Calculated properties

crystal  space group  system  functional  remark  result  observed
orthorhombic Mo3GeSi5  Fmm2, #42  neutral Si-site vacancy (next to 3 Ge, 5 Mo and 2 Si), 27-atom simulation cell, with respect to the elemental phases  PBEsol  -  formation enthalpy 2.9 eV  -
monoclinic LiSbSeS  Pm, #6  -  r²SCAN  doubtful: the cell and its end members may not have kept one structure  formation energy referenced to the P21/m phases of LiSbS2 and LiSbSe2 9.282 meV per atom  -
cubic In(110)  Im-3m, #229  slab thickness = 8.1 Å  optB88-vdW  -  workfunction 4.1 eV  In (tetragonal, I4/mmm): work function 4.12 eV
orthorhombic GaAl2As3  Imm2, #44  -  r²SCAN  -  density 4.221 g/cc; mean NN distance 2.456 angstrom; mean bond length at the Al site for 4-fold coordination 2.457 angstrom  -
AlInP2  P-4m2  -  HSE06  doubtful: it includes the strain energy of another functional's geometry  formation energy referenced to the F-43m phases of AlP and InP 14.98 meV per atom  -
In4GaP2As3  Cm  -  PBEsol  -  length of lattice vector a 7.251 angstrom; unit cell dimension b 4.186 angstrom; length of lattice vector c 17.28 angstrom  -
CdZn4Te3Se2  Cm  -  LDA  -  cell volume per atom 26 A^3/atom  -
rock-salt YN  Fm-3m  (001) surface, 9.7 Å film  BLYP  -  CBM depth below vacuum 2.2 eV  -
chalcopyrite InLiSe2  -  -  HSE06  -  theoretical band-gap energy 2.6 eV  InLiSe2 (Pna21): band gap 2.83 eV (298 K)
orthorhombic NiTiGe2(110)  Pmn21, #31  slab thickness = 9.8 Å  LDA  -  average DOS within approximately ±0.2 eV of the Fermi level 0.656 states/eV per atom  -
rhombohedral AlH3(11-20)  R-3c, #167  slab thickness = 4.5 Å  r²SCAN+D3(BJ)  doubtful: it includes the strain energy of another functional's geometry  surface energy per unit area 0.8 J m⁻²  -
monoclinic Al3PAs2(010)  Cc, #9  slab thickness = 17.9 Å  PBE  -  CBM depth below vacuum 4.6 eV  -
δ′-NbN(11-20)  P63/mmc, #194  slab thickness = 4.5 Å  PBE  -  surface energy per unit area 2.5 J m⁻²  -
tetragonal Cu2Co(110)  I4/mmm, #139  slab thickness = 8.7 Å  PBEsol  -  surface energy per unit area 2.1 J m⁻²  -
rhombohedral Al3In2P2As3  R3m, #160  -  PBE  -  C13 32.98 GPa; C33 128.1 GPa; C44 31.05 GPa  -
chalcopyrite CdGeAs2(110)  -  slab thickness = 16.8 Å  PBE  -  E_vac − E_VBM 4.9 eV  -
orthorhombic TiSi(010)  Cmmm, #65  slab thickness = 4.1 Å  LDA  -  surface energy per unit area 1.3 J m⁻²  -
monoclinic PdPt5Si3  C2, #5  -  r²SCAN  doubtful: it includes the strain energy of another functional's geometry  formation energy from the elements -0.8 eV per atom  -
trigonal Ga3Pt2(0001)  P-3m1, #164  slab thickness = 5.3 Å  PBE  -  workfunction 4.6 eV  -
Al3InAsSb3  R3m  (11-20) surface, 8.7 Å film  rev-vdW-DF2  doubtful: it includes the strain energy of another functional's geometry  surface energy per unit area 0.9 J m⁻²  -
tetragonal ZrO2(100)  P42/nmc, #137  slab thickness = 7.2 Å  PBE0@PBE  -  CBM depth below vacuum 1.4 eV  ZrO2 (phase not stated): electron affinity 2.5 eV
Sn4S4Te3Se  -  two-dimensional (2D) nanosheet  PBEsol  -  mean NN distance 2.688 angstrom; vertical distance between the top and bottom atoms 3.333 angstrom; length of lattice vector a 7.576 angstrom; mean bond length at the Se site for 3-fold coordination 2.691 angstrom; mean bond length at the Te site for 3-fold coordination 2.905 angstrom  -
hexagonal Ga2PtZr6  P-62m, #189  neutral Pt-on-Ga antisite, 27-atom simulation cell  PBE  -  average DOS within approximately ±0.4 eV of the Fermi level 1.105 states/eV per atom  -
cubic GaLu2Mg(110)  Fm-3m, #225  slab thickness = 5.0 Å  PBEsol  -  mean NN distance 2.949 angstrom; separation of the film's two opposite outermost atomic planes 3.782 angstrom; shortest interatomic distance d_min 2.863 angstrom  -
orthorhombic Al5GaP6  C222, #21  neutral P-site vacancy (next to 3 Al and 1 Ga), 24-atom simulation cell  PBE  -  mean radial shift ⟨Δr⟩ of the defect's first neighbours (negative if inward) -0.172 angstrom; maximum host-atom displacement Δr_max 0.296 angstrom  -
trigonal VMoSTe3  P3m1, #156  neutral Mo-site vacancy, 24-atom simulation cell, with respect to the elemental phases  PBE+D3(BJ)  -  formation enthalpy 2.9 eV  -
Al2PAs  R3m  -  PBE  -  length of lattice vector a 3.975 angstrom; length of lattice vector c 19.48 angstrom; density 2.988 g/cc; mean NN distance 2.412 angstrom; shortest interatomic distance d_min 2.389 angstrom  -
Ga2NP  P3m1  (11-20) surface, 7.0 Å film  PBEsol  -  CBM depth below vacuum 4.2 eV  -
C49 TiSi2  Cmcm, #63  -  PBEsol  -  cell volume per atom 14 A^3/atom  TiSi2 (Fddd): volume 14.14 Å³/atom (diffraction)
CoRh2Ir  Pmm2  -  PBE  -  mean bond length at the Rh site for 12-fold coordination 2.682 angstrom  -
trigonal Se  P3221  P substituting for Se, 1 in 27  rev-vdW-DF2  doubtful: it includes the strain energy of another functional's geometry  substitution energy 0.5 eV  -
monoclinic MoSeTe  Cm, #8  -  LDA  doubtful  electron band mass 0.61 m0  -